When MoVO5 (P4/n) is measured, the band gap is 1.6 eV (photoacoustic spectroscopy). tetragonal MoVO5 (P4/n) (on the r2SCAN+U+rVV10 structure) was studied in G₀W₀@r2SCAN+U with spin-orbit coupling, where its computed band gap equals 2.70 eV.
Within revPBE+D3, γ-Ge3N4 is found to have an elastic constant C33 of 370 GPa, an elastic constant C44 of 223 GPa and an elastic constant C66 of 223 GPa.
anglesite (PbSO4) (Pnma) was studied in rev-vdW-DF2, where its volume equals 13.4 Å³ per atom.
Measurements on AlAs (F-43m) find a zone-centre TO phonon of 362 cm⁻¹ (zincblende, 298 K). Within BLYP, zinc-blende AlAs (F-43m) is found to have a TO phonon at Γ of 333 cm⁻¹.
Within optB88-vdW, spinel Cr2ZnS4 is found to have an isotropic shear modulus of 40.0 GPa, an isotropic Young's modulus of 104 GPa, an isotropic Poisson's ratio of 0.305, an elastic constant C11 of 132 GPa, an elastic constant C12 of 67.9 GPa and an elastic constant C13 of 67.9 GPa.
Experimentally, ZrLa2S5 (Pnma) has a volume of 21.71 Å³/atom (100 K, diffraction). orthorhombic ZrLa2S5 (Pnma) was studied in rVV10, where its volume equals 22.6 Å³ per atom.
Within revPBE+D3, V2GeC MAX phase is found to have a volume of 11.3 Å³ per atom.
LaCoGe3 (I4mm) was studied in optB86b-vdW, where its net moment equals 0.00 μB per atom.
Within revPBE, cubic perovskite NiKF3 (remark: in its own antiferromagnetic order) is found to have a net moment of 0.00 μB per atom.
Experimentally, Cr (Im-3m) has a = 2.885 Å (bcc). Cr (Im-3m) was studied in HSE06+D3, where its lattice constant a equals 2.995 Å.
When SnS2 (P-3m1) is measured, the smallest direct gap is 2.88 eV (CdI2 type, single crystal, forbidden direct transitions, optical absorption). 2H-SnS2 (P-3m1) (on the r2SCAN+rVV10 structure) was studied in r2SCANh, where its computed least direct gap equals 2.78 eV.
In the lab, CrF2 (P21/c) shows an ordered moment of 4 μB (distorted rutile, for Cr). Within r2SCANh, monoclinic CrF2 (P21/c) is found to have a spin moment of Cr of 3.11 μB.
orthorhombic AuLa (Pnma) was studied in PET-OMat (a learned potential that was trained on PBE), at its own relaxed structure and not DFT's, where its energy of formation equals -0.85 eV per atom.
hexagonal Bi2Ge3O9 (P63/m) was studied in HSE06, corrected for spin-orbit coupling, where its computed band gap equals 4.53 eV.
In experiments on RbBr (Fm-3m), the shear modulus is 6.46 GPa (NaCl structure, polycrystal, 298 K, Voigt-Reuss-Hill average of single-crystal constants, from single-crystal elastic constants), the Young's modulus is 17 GPa (polycrystal, 298 K), the Poisson's ratio is 0.301 (rock salt, single crystal, 300 K, Hill average of measured single-crystal constants, ultrasonic pulse), the C11 is 30.98 GPa (fcc, single crystal, 300 K, isothermal, converted from adiabatic, ultrasonic) and the C12 is 4.8 GPa (NaCl type, single crystal, 298 K). rock-salt RbBr (Fm-3m) was studied in r2SCAN+D3, where its isotropic shear modulus equals 7.37 GPa, its isotropic Young's modulus equals 19.0 GPa, its isotropic Poisson's ratio equals 0.291, its elastic constant C11 equals 38.7 GPa, its elastic constant C12 equals 3.5 GPa and its elastic constant C13 equals 3.5 GPa.
TmFeO3 (Pnma) was studied in B3LYP (remark: 4f moments left out), where its spin moment of Fe equals 3.92 μB.
When NbNi3 (Pmmn) is measured, a = 4.26, b = 5.116, c = 4.565 Å (diffraction, on the paper's own axes). Within OFR2, NbNi3 (Pmmn) is found to have a lattice constant a of 4.201 Å, a lattice constant b of 5.054 Å and a lattice constant c of 4.501 Å.
When Fe7C3 (Pnma) is measured, a = 4.537, b = 6.892, c = 11.913 Å (diffraction, on the paper's own axes). orthorhombic Fe7C3 (Pnma) was studied in vdW-DF2, where its lattice constant a equals 4.647 Å, its lattice constant b equals 7.011 Å and its lattice constant c equals 11.978 Å.
In experiments on Al5Er3O12 (Ia-3d), a = 11.98 Å (garnet). Within SCAN, Al5Er3O12 garnet is found to have a lattice constant a of 11.902 Å.
Experiment gives Ta2SrO6 (Pnma) a band gap of 4.4 eV (powder, diffuse-reflection absorption spectroscopy). Within DD-r2SCANH with spin-orbit coupling, α-Ta2SrO6 (on the r2SCAN structure) is found to have a computed band gap of 5.70 eV.
When NiSe2 (Pa-3) is measured, the Debye temperature is 297 K (calorimetric). Within OFR2, pyrite-type NiSe2 (Pa-3) is found to have a longitudinal speed of sound of 4.87 km/s, a transverse speed of sound of 2.52 km/s and a Debye temperature of 328 K.
LiCrGe2O6 (P21/c) was studied in DFT (PBE), where its isotropic shear modulus equals 55.2 GPa, its isotropic Young's modulus equals 139 GPa, its isotropic Poisson's ratio equals 0.259, its elastic constant C11 equals 182 GPa, its elastic constant C12 equals 77.5 GPa and its elastic constant C13 equals 62.8 GPa.
In the lab, GaAgO2 (R-3m) shows a = 2.989, c = 18.523 Å (3-layer polytype, powder XRD). Within PBE+D3, α-GaAgO2 is found to have a lattice constant a of 3.003 Å and a lattice constant c of 18.688 Å.
As measured, Pt3Sc (Pm-3m) has a formation enthalpy of -380 kJ/mol. Within BEEF-vdW, with its ensemble's spread, L12 Pt3Sc (Pm-3m) is found to have an energy of formation of -1.03 eV per atom.
When YbAgGe (P-62m) is measured, the C33 is 39.7 GPa (hexagonal, single crystal, 4.2 K, zero field, ultrasonic phase comparison), the C44 is 34.4 GPa (single crystal, 4.2 K, zero magnetic field, ultrasonic phase comparison) and the C66 is 25 GPa (hexagonal, single crystal, 4.2 K, zero field, ultrasonic phase comparison). Within BLYP, YbAgGe (P-62m) is found to have an elastic constant C33 of 72.4 GPa, an elastic constant C44 of 34.2 GPa and an elastic constant C66 of 19.5 GPa.
In the lab, NbF5 (C2/m) shows a = 9.486, b = 14.297, c = 4.989 Å (single crystal, 100 K, single-crystal XRD, on the paper's own axes). Within OFR2, monoclinic NbF5 (C2/m) is found to have a lattice constant a of 9.488 Å, a lattice constant b of 14.292 Å, a lattice constant c of 5.015 Å and a cell angle β of 97.68 degrees.
Within r2SCAN meta-GGA, NaLiHSiB3O8 (P21/c) is found to have a lattice constant a of 6.743 Å, a lattice constant b of 13.808 Å, a lattice constant c of 7.671 Å and a cell angle β of 124.17 degrees.
Experimentally, CdCr2S4 (Fd-3m) has an optical gap of 1.6 eV (spinel, 298 K). Within G₀W₀@r2SCAN+U, spinel CdCr2S4 (Fd-3m) (on the r2SCAN structure) is found to have a computed band gap of 2.36 eV.
In the lab, VDyO4 (I41/amd) shows a volume of 13.42 Å³/atom (diffraction). Within revPBE+D3, tetragonal VDyO4 (I41/amd) is found to have a volume of 13.4 Å³ per atom.
When NaSb (P21/c) is measured, the volume is 29.80 Å³/atom (diffraction). Within DFT (PBE), monoclinic NaSb (P21/c) is found to have a volume of 30.5 Å³ per atom.
In the lab, Ni3Al (Pm-3m) shows a = 3.57 Å (L1_2 (γ'), 298 K, stoichiometric). Within r2SCANh, γ′-Ni3Al (Pm-3m) is found to have a lattice constant a of 3.520 Å.
As measured, HgIn2Te4 (I-4) has a volume of 33.81 Å³/atom (diffraction). Within RPBE, HgIn2Te4 (I-42m) is found to have a volume of 39.5 Å³ per atom.